Simulation summary

* MgSc2GeC in P4/mmm: r2SCAN states at the Fermi level per eV per atom of its element (Sc 3d) 0.13, states at the Fermi level per eV per atom of its element (Ge 4s) 0.002, states at the Fermi level per eV per atom of its element (Ge 4p) 0.061, states at the Fermi level per eV per atom of its element (C 2p) 0.037
* C16H12Cl2N2S3 in C2/c: r2SCAN+rVV10 shifted to the HSE06 gap refractive index at long wavelengths 1.87, electronic permittivity 3.50, refractive index at 589 nm 1.93, birefringence at long wavelengths 0.037, birefringence at 589 nm 0.061, Abbe number 19
* ZnNb4C2S in P-6m2: r2SCAN field gradient Vzz (Zn) -8.52 ×10²¹ V/m², field gradient's asymmetry (Zn) 0.00, quadrupole coupling size (Zn) 25.1 MHz, highest NQR line (Zn) 7.54 MHz, field gradient Vzz (C) 0.33 ×10²¹ V/m², field gradient's asymmetry (C) 0.00
* CrAg2F7 in C2/c: r2SCAN+U shifted to the HSE06 gap refractive index at long wavelengths 3.33, electronic permittivity 11.1, refractive index at 589 nm 1.70, birefringence at long wavelengths 2.863, birefringence at 589 nm 1.214, onset of direct absorption at 1 per μm 0.66 eV
* Cu2USi2 in I4/mmm: r2SCAN volume 15.8 Å³ per atom; vs observed: volume 15.75 Å³/atom (diffraction)
* CuInVO5 in P21/c: r2SCAN electron mass (along a) 49 m_e
* Ba3Rh4In4 in I-43m: r2SCAN shear modulus 26.7 GPa, Young's modulus 71.0 GPa, Poisson ratio 0.33, density 7.50 g/cm³, hydrostatic bulk modulus 70.6 GPa, universal anisotropy index 0.21
* Y4PdAg2Al in R-3m: r2SCAN interband ε2 (3 eV) 9.3, interband ε2 (5 eV) 6.6